First-principles data

ytterbium vanadate (space group I41/amd) | optB86b-vdW | average volume per atom 13.1 Å³ per atom [experiment: volume 12.87 Å³/atom (diffraction)]